Simulation summary

delta-B3BiO6 / DD-r2SCANH with spin-orbit coupling / calculated energy band gap 5.35 eV; vs measured: B3BiO6 (C2): band gap = 4.55 eV (single crystal)
InPaRh2 [No. 225] / PET-MAD, Reuss's bound at 300 K, on a structure that the potential relaxed and DFT didn't / Reuss-averaged bulk modulus B_R at 300 K (ML potential) 154 GPa
Ba2INaO6 [No. 225] / r2SCAN / ΔE_f -2.00 eV per atom
KC8 [R3m] / r2SCAN+rVV10 / volume per atom 12.6 Å3/atom
CoLiO2 [No. 164] / r2SCAN+U / mass density 5.01 g cm⁻³ / signed distance to the hull of all other phases (positive above) 46 meV per atom; vs measured: CoLiO2 (R-3m): density = 5.1 g/cm³
Na2S2Zn [No. 72] / r2SCAN+rVV10 / ΔE_f -1.17 eV per atom
AsCeMgN [No. 129], temperature: 300 / Boltzmann equation in PET-OMat, on a structure that the potential relaxed and DFT didn't / isotropic average of the lattice thermal conductivity κ_l at 300 K from MLP-based BTE calculations 7.49 W/(m·K) / lattice thermal conductivity along the most conductive direction at 300 K from the Boltzmann transport equation with a machine-learned potential 10.06 W/(m·K) / smallest principal value of the MLIP-based BTE lattice thermal conductivity tensor at 300 K 2.35 W/(m·K) / lattice thermal conductivity anisotropy ratio κ_max/κ_min at 300 K (BTE, machine-learned potential) 4.28 / mean phonon thermal conductivity κ_ph at 300 K for isotopically pure material (Boltzmann transport, machine-learned force field) 7.59 W/(m·K) / average phonon linewidth-to-frequency ratio at 300 K from the Boltzmann transport equation with a machine-learned interatomic potential 1.9 %
Al2CaPt2 [No. 129] / r2SCAN+rVV10, from the optical spectrum / plasma frequency of the Drude term 4.15 eV
AsLaO [No. 11] / r2SCAN+rVV10 / volume per atom 21.6 Å3/atom
Be2Cl6Mg [No. 21] / r2SCAN+rVV10 / mass density 2.14 g cm⁻³ / cohesive energy 3.76 eV per atom
Ac4PdTl12 [No. 229] / PBEsol, quasi-harmonic to first order / mean linear thermal expansivity at 300 K calculated with the PBEsol functional 20.1 ppm/K / PBEsol Grüneisen parameter γ at 300 K 2.19 / PBEsol thermal pressure coefficient at 300 K 3.20 MPa/K
PtTe [No. 164] / r2SCAN+rVV10 / calculated energy band gap 0.00 eV; vs measured: PtTe (R-3m): band gap = 0 eV (a metal, no gap)
Al5N24Zr19 [No. 156] / r2SCAN / volume per atom 11.8 Å3/atom
AcNiSi3 [No. 107] / r2SCAN / phonon-limited resistivity at 300 K along the most conductive direction (r2SCAN) 10.48 μΩ cm / ratio of the largest to the smallest principal resistivity calculated with r2SCAN 4.34 / ρ_ph(77 K) from Ziman's formula with r2SCAN 1.57 μΩ cm / temperature coefficient of the phonon-limited resistivity at 300 K in r2SCAN 0.393 % per K / Drude relaxation time at 300 K (r2SCAN) 15.9 fs / unscreened plasma frequency ω_p from the r²SCAN functional 4.67 eV
TaNCl2 [Imm2] / HSE06 / calculated energy band gap 1.10 eV
CsSrF3 [I4/mcm] / r2SCAN+rVV10 / magnetization M 0.00 Bohr magnetons per atom
MgNaPd2 [No. 123] / PBEsol / square-wire resistivity ρ (w = 8 nm, T = 300 K) 16.6 μΩ cm
ThWB2 [Pnma] / r2SCAN / ΔE_f -0.30 eV per atom
Sr4I5F3 [P-62m] / r2SCAN / mass density 4.86 g cm⁻³ / signed distance to the hull of all other phases (positive above) 99 meV per atom / cohesive energy 4.09 eV per atom
BiIn2 [No. 74] / r2SCAN / calculated energy band gap 0.00 eV
Ba3H2O5Sc2 [No. 139] / r2SCAN+rVV10 / maximum Brillouin figure of merit n⁷p²/(ρv) 101 10⁻⁹ m² s/kg / pressure coefficient of the mean refractive index 6.33 10⁻³ per GPa / max. stress optical coefficient (SOC) 2.48 per TPa / maximum acousto-optic figure of merit M_2 for longitudinal waves 3.44 10⁻¹⁵ s³/kg
NiTaTe2 [No. 53] / r2SCAN+rVV10 / volume per atom 22.6 Å3/atom
Al2BeO4 [No. 155] / r2SCAN / magnetization M 0.00 Bohr magnetons per atom
PbS2Sr [No. 166] / r2SCAN+rVV10 / magnetization M 0.00 Bohr magnetons per atom